{"formula": "ordered Hf0.5Zr0.5S3", "case": "isolated sheet", "xc": "PBE", "remark": "doubtful: it includes the strain energy of another functional's geometry", "heat of formation [eV per atom]": -1.22}
{"formula": "alpha-PbO2-type titanium dioxide", "case": "P substituting for O (P_O), 1 in 16", "xc": "PBEsol", "net spin magnetization integrated over the cell [μB]": 1, "largest on-site spin moment [μB]": 0.227}
{"formula": "Bi4S3Te3", "sg": "C2/m", "case": "sheet, 2 layers", "xc": "PBE+D3(BJ)", "nearest-neighbor distance averaged over all atoms [Å]": 2.855, "thickness t measured between outermost atomic centres [Å]": 18.01, "mean spacing of neighbouring layers [Å]": 10.15}
{"formula": "lithium nitride hydride", "sg": "I41/a", "xc": "r2SCAN", "average volume per atom [A^3/atom]": 9.5, "experimental value": "volume = 9.79 Å³/atom (293 K, diffraction)"}
{"formula": "full-Heusler MnNi2Sb(110) slab", "case": "4.2 Å film", "xc": "PBE", "remark": "doubtful: it includes the strain energy of another functional's geometry", "E_surf [J m⁻²]": 0.90}
{"formula": "pyrite cobalt disulfide", "case": "Se substituting for S (Se_S), 6.25% Se", "xc": "optB88-vdW", "near-Fermi-level density of states (DOS, window half-width ≈ 0.4 eV) [states/eV per atom]": 0.570, "spin polarization P close to the Fermi level [%]": 22.08, "largest on-site spin moment [μB]": 0.795}
{"formula": "Mg3ZnCd2S3Se3", "sg": "P31m", "xc": "PBEsol", "conduction-band effective mass [m_0]": 0.15}
{"formula": "MgPtO2", "sg": "R-3m", "case": "neutral missing Pt atom (v_Pt), 28-atom cell", "xc": "PBE", "near-Fermi-level density of states (DOS, window half-width ≈ 0.4 eV) [states/eV per atom]": 0.812}
{"formula": "O3-potassium chromium disulfide(11-20) slab", "case": "3.6 Å film", "xc": "PBEsol", "E_surf [J m⁻²]": 0.41}
{"formula": "ordered Ge0.5Si0.5O2(010) slab", "sg": "Pc", "case": "15.3 Å film", "xc": "PBE0@PBE", "theoretical bandgap energy [eV]": 4.22}
{"formula": "gamma-lithium metaborate(110) slab", "case": "4.5 Å film", "xc": "PET-OMAD-S+D3(BJ) (machine-learned potential)", "E_surf [J m⁻²]": 1.23}
{"formula": "YScGaAlN4", "sg": "P2/m", "xc": "PBE", "conduction-band effective mass [m_0]": 0.14}
{"formula": "ordered SnS0.5Se1.5", "sg": "P-1", "case": "neutral missing Se atom (v_Se) (site 2 of 3), 24-atom cell, from the pure elements", "xc": "rev-vdW-DF2", "remark": "doubtful: it includes the strain energy of another functional's geometry", "E_f [eV]": 0.99}
{"formula": "θ-Al2Cu", "sg": "I4/mcm", "case": "(101) surface, 5.6 Å film", "xc": "EAM (force field)", "E_surf [J m⁻²]": 1.19}
{"formula": "FeB-type TiSi", "sg": "Pnma", "case": "(100) surface, 6.5 Å film", "xc": "rVV10", "remark": "doubtful: it includes the strain energy of another functional's geometry", "E_surf [J m⁻²]": 2.49}
{"formula": "HfZr2CN2", "sg": "P-3m1", "case": "S substituting for C (S_C), 1 in 4", "xc": "PBEsol", "a [Å]": 3.272, "c lattice constant [Å]": 7.988, "mean distance between the dopant and its 6 nearest neighbours [Å]": 2.453, "volume change per atom [%]": 2.890}
{"formula": "InGaAl2O6", "sg": "Cm", "xc": "TPSS", "remark": "doubtful: it includes the strain energy of another functional's geometry", "ΔE_mix vs. Cm GaAlO3 and Cm InAlO3 [meV atom⁻¹]": -24.16}
{"formula": "TlAlPAs(11-20) slab", "sg": "P3m1", "case": "6.2 Å film", "xc": "optB88-vdW", "remark": "doubtful: it includes the strain energy of another functional's geometry", "E_surf [J m⁻²]": 0.62}
{"formula": "WSSe", "sg": "Cm", "case": "isolated sheet, 1 layer", "xc": "PET-OMat-S+D3(BJ) (machine-learned potential)", "energy of cleavage [J m⁻²]": 0.52}
{"formula": "Nb6BiSb", "sg": "Pm-3", "case": "Sn substituting for Sb, 1 in 4", "xc": "PBEsol", "ΔE_sub [eV]": 0.39}
{"formula": "SnBiSbTe4", "sg": "R3m", "case": "sheet, 2 layers", "xc": "LDA", "remark": "doubtful", "ionization energy [eV]": 4.34}
{"formula": "ThB12", "sg": "Fm-3m", "xc": "PBEsol", "near-Fermi-level density of states (DOS, window half-width ≈ 0.4 eV) [states/eV per atom]": 0.129}
{"formula": "ZrSn2S5Se", "sg": "P3m1", "case": "As substituting for Se, 1 in 4", "xc": "r2SCAN+D3(BJ)", "a [Å]": 3.679, "c lattice constant [Å]": 18.01, "mean distance between the dopant and its 3 nearest neighbours [Å]": 2.711, "volume change per atom [%]": -0.033}
{"formula": "β-molybdenum digermanide(001) slab", "sg": "I4/mmm", "case": "12.3 Å film", "xc": "PBE", "remark": "doubtful: it includes the strain energy of another functional's geometry", "E_surf [J m⁻²]": 1.38}